Within r²SCAN, substitutional Pd on the Mo site in Cr3Si-type Mo3Pt (doped with 8.33% palladium) is found to have a lattice constant a of 4.982 Å, a mean dopant-site bond length (CN = 14) of 2.888 Å and a lattice volume change on a per-atom basis of -0.117 %.
Within GGA-PBEsol, substitutional Sb on the W site in WAlO4 in #12 (1 out of 6) is found to have a lattice constant a of 9.142 Å, a lattice parameter b of 5.773 Å, a c of 4.557 Å, a mean dopant-site bond length (CN = 6) of 1.992 Å and a lattice volume change on a per-atom basis of 1.062 %.
Within r²SCAN, Ti5Nb3N8 in #2 is found to have a lattice constant a of 3.037 Å, a lattice parameter b of 5.270 Å and a c of 10.13 Å.
Within r2SCAN+D3(BJ), substitutional Sb on the S site (site 2 of 5) in Hf2Sn2S5Se3 in #6 (1 out of 10) is found to have a lattice constant a of 6.371 Å, a lattice parameter b of 3.711 Å, a c of 12.47 Å, a mean dopant-site bond length (CN = 3) of 2.936 Å and a lattice volume change on a per-atom basis of 1.895 %.
Measurements on BaMg4Ge3 (P4/mmm) find a = 4.633 Å. Within r²SCAN, BaMg4Ge3 in #123 is found to have a lattice constant a of 4.632 Å and a c of 8.733 Å.
Within r²SCAN, In2BiO5 in #15 is found to have a lattice constant a of 10.97 Å, a lattice parameter b of 5.708 Å and a c of 7.713 Å.
Substitutional Sc on the Ti site in TiV5 in #12 (1 out of 4) was studied in r²SCAN, where its lattice constant a equals 4.374 Å, its lattice parameter b equals 12.76 Å, its c equals 3.038 Å, its mean dopant-site bond length (CN = 14) equals 2.913 Å and its lattice volume change on a per-atom basis equals 1.742 %.
Within GGA-PBEsol, Sn substituting for In (site 6 of 6) in IrIn6Se2S in P1 (3.33% Sn) is found to have a lattice constant a of 6.531 Å, a lattice parameter b of 6.729 Å, a c of 7.655 Å, a mean dopant-site bond length (CN = 4) of 2.640 Å and a lattice volume change on a per-atom basis of 0.515 %.
Pd7ZnSb2As2 in #12 was studied in GGA-PBEsol, where its lattice constant a equals 5.437 Å, its lattice parameter b equals 5.435 Å and its c equals 15.17 Å.
Within r²SCAN, Mn2CoSi in #139 (remark: doubtful: the cell may not be fully relaxed) is found to have a lattice constant a of 3.949 Å and a c of 11.72 Å.
Pd2CuIn4 in R-3m was studied in r²SCAN, where its lattice constant a equals 4.269 Å and its c equals 27.49 Å.
A freestanding sheet of WMoSeTe3 was studied in r²SCAN, where its lattice constant a equals 3.495 Å, its lattice parameter b equals 6.056 Å and its vertical distance between the top and bottom atoms equals 3.663 Å.